DFT results

Task: estimate the PBEsol result for CsRbAgP in Ama2 (remark: doubtful).
Answer: one-third of the trace of the high-frequency dielectric tensor 6.855 and direction-averaged n(0) 2.618

Q: What does PBEsol give for BeZnTe2 in No. 8?
A: The one-third of the trace of the high-frequency dielectric tensor is 8.221 and the direction-averaged n(0) is 2.867.

Task: estimate the PBEsol result for Cs2RbK2LiBi2 in No. 160 (remark: doubtful).
Answer: one-third of the trace of the high-frequency dielectric tensor 8.212 and direction-averaged n(0) 2.866

Task: estimate the r2SCAN result for Rb2SnBr5Cl in No. 107.
Answer: one-third of the trace of the high-frequency dielectric tensor 3.124 and direction-averaged n(0) 1.768

Task: estimate the PBEsol result for AgSeF5 in No. 9.
Answer: one-third of the trace of the high-frequency dielectric tensor 2.715 and direction-averaged n(0) 1.648

Q: What does PBEsol give for Sr3Ca3HfO8 in No. 12?
A: The one-third of the trace of the high-frequency dielectric tensor is 3.671 and the direction-averaged n(0) is 1.916.

Q: What does GAM give for BaPbTiSnO6 in No. 47?
A: The one-third of the trace of the high-frequency dielectric tensor is 6.106 and the direction-averaged n(0) is 2.471.

Task: estimate the r2SCAN result for LiGaO2 (lithium gallate) in No. 160.
Answer: one-third of the trace of the high-frequency dielectric tensor 3.380 and direction-averaged n(0) 1.839
Experimentally, LiGaO2 (Pna21) has an electronic permittivity of 2.93 (along b, by spectroscopic ellipsometry) and a refractive index of 1.7702 (single crystal, at 410 nm, least principal value).

Task: estimate the PBEsol result for Cd2Zn2S3Se in Cm (remark: doubtful).
Answer: one-third of the trace of the high-frequency dielectric tensor 6.475 and direction-averaged n(0) 2.545

Q: What does PBEsol give for Cs2KRbCa4Bi4 in No. 107 (remark: doubtful)?
A: The one-third of the trace of the high-frequency dielectric tensor is 7.137 and the direction-averaged n(0) is 2.671.

Q: What does PBEsol give for CdZn4Se3Te2 in No. 44 (remark: doubtful)?
A: The one-third of the trace of the high-frequency dielectric tensor is 8.615 and the direction-averaged n(0) is 2.935.

Task: estimate the PBEsol result for Cs4PdPtTe4 in No. 12 (remark: doubtful).
Answer: one-third of the trace of the high-frequency dielectric tensor 7.285 and direction-averaged n(0) 2.699

Task: estimate the r2SCAN+D3(BJ)-ATM result for SrCaTi2F12 in No. 166.
Answer: one-third of the trace of the high-frequency dielectric tensor 2.555, direction-averaged n(0) 1.599 and optical birefringence (extraordinary minus ordinary) 0.036

Task: estimate the LDA result for SrBiO2Cl in P21/m.
Answer: one-third of the trace of the high-frequency dielectric tensor 3.783 and direction-averaged n(0) 1.945

Task: estimate the r2SCAN+D3(BJ) result for Sr2ZnO3 in No. 15.
Answer: one-third of the trace of the high-frequency dielectric tensor 3.701 and direction-averaged n(0) 1.924

Task: estimate the PBEsol result for MgZnAgF5 in No. 36.
Answer: one-third of the trace of the high-frequency dielectric tensor 2.604 and direction-averaged n(0) 1.614

Task: estimate the PBEsol result for Sr2HfZrO6 in No. 87.
Answer: one-third of the trace of the high-frequency dielectric tensor 4.561, direction-averaged n(0) 2.136 and optical birefringence (extraordinary minus ordinary) 0.034

Task: estimate the EV93 result for CdInPSe in No. 160 (remark: doubtful).
Answer: one-third of the trace of the high-frequency dielectric tensor 7.896 and direction-averaged n(0) 2.810

Q: What does PBEsol give for SnSiO4 in I41md?
A: The one-third of the trace of the high-frequency dielectric tensor is 4.023, the direction-averaged n(0) is 2.006 and the optical birefringence (extraordinary minus ordinary) is 0.081.

Q: What does r2SCAN+D3(BJ) give for Na3LiH12Si8O24 in No. 1?
A: The one-third of the trace of the high-frequency dielectric tensor is 2.303 and the direction-averaged n(0) is 1.518.

Q: What does LDA give for AlAsO4 (aluminum arsenate) in No. 65?
A: The one-third of the trace of the high-frequency dielectric tensor is 3.966 and the direction-averaged n(0) is 1.992.
In experiments on AlAsO4 (trigonal, P3121), the refractive index is 1.596 (at 589.6 nm).

Q: What does PBEsol give for KLaHfZrO6 in Cm?
A: The one-third of the trace of the high-frequency dielectric tensor is 3.395 and the direction-averaged n(0) is 1.843.

Q: What does PBEsol give for MgCu2SiS2Te2 in No. 42 (remark: doubtful)?
A: The one-third of the trace of the high-frequency dielectric tensor is 9.114 and the direction-averaged n(0) is 3.019.

Task: estimate the PBEsol result for BaCuAsS4 in No. 82 (remark: doubtful).
Answer: one-third of the trace of the high-frequency dielectric tensor 7.507 and direction-averaged n(0) 2.740